DFT results

| Compound | Space group | System | Theory | Remark | Result | experimental value |
|---|---|---|---|---|---|---|
| cubic CdTeO4 | F-43m | at 1.5 GPa | PBE0 | - | calculated band-gap energy 4.26 eV | - |
| rhombohedral ZrTaCSi | R3m | at 16 GPa | DFT-r2SCAN | - | average volume per atom 13.9 Å^3/atom | - |
| monoclinic W3TaSi8 | P2/m | - | RPBE | doubtful: it includes the strain energy of another functional's geometry | formation energy from the elements -0.32 eV atom⁻¹ | - |
| lithium niobate-type TiFeO3 | - | - | DFT-PBE | - | average volume per atom 10.5 Å^3/atom | TiFeO3 (R-3): volume = 10.53 Å³/atom (diffraction) |
| orthorhombic SnGeO4 | Cmmm | shear strain of +0.75% between the [100] and [001] directions | RPBE | - | strain-induced change in total energy 0.259 meV atom⁻¹; σ_shear 0.972 GPa | - |
| tetragonal SrFBr | P4/nmm | lattice fixed to that of SrFCl | DFT-r2SCAN | - | hole effective mass (harmonic mean over directions) 1.097 m0 | - |
| monoclinic Bi3Sb | Pm | +0.75% axial strain in the [001] direction | DFT-PBEsol | - | strain-induced change in total energy 0.285 meV atom⁻¹; σ_uniaxial (tensile > 0) 0.413 GPa | - |
| tetragonal ZnFeSe2 | P-4m2 | -2% axial strain in the [001] direction | rev-vdW-DF2 | - | average volume per atom 20.9 Å^3/atom | - |
| TaHfSe2S2 | - | sheet | PW91 | - | calculated band-gap energy 0.00 eV | - |
| rhombohedral WS2 | - | shear strain of +2.4% between the [1-100] and [0001] directions | PBE+D3(BJ) | - | ⟨dNN⟩ 2.406 angstrom; shortest S–neighbor distance in the first coordination shell 2.405 angstrom; largest S–ligand distance in the first coordination shell 2.410 angstrom | - |
| tetragonal Cu2Cd2N | P4/mmm | at 6 GPa | AM05 | - | average volume per atom 14.1 Å^3/atom | - |
| cubic LiPtAgGa | F-43m | - | WC | - | calculated band-gap energy 0.00 eV | - |
| orthorhombic W2O3S3 | Cmm2 | +0.5% axial strain in the [010] direction | PBE+D3(BJ) | - | strain-induced change in total energy 0.049 meV atom⁻¹; σ_uniaxial (tensile > 0) 0.178 GPa | - |
| rhombohedral In3AlO6 | R3 | (0001) biaxial strain, ε = -2.4% | DFT-PBEsol | without LO-TO splitting | highest-frequency Γ mode without LO–TO splitting 657 1/cm | - |
| spinel ZnRh2O4 | - | - | HSE06@PBE | - | calculated band-gap energy 2.67 eV | band gap = 2.1 eV (normal spinel, approximate; ligand-field gap) |
| monoclinic Bi2Sb2S3Te3 | Cm | under uniaxial strain of +1.5% in the [010] direction, other dimensions fixed | PBE+D3(BJ) | - | strain-induced change in total energy 1.559 meV atom⁻¹; σ_uniaxial (tensile > 0) 1.177 GPa | - |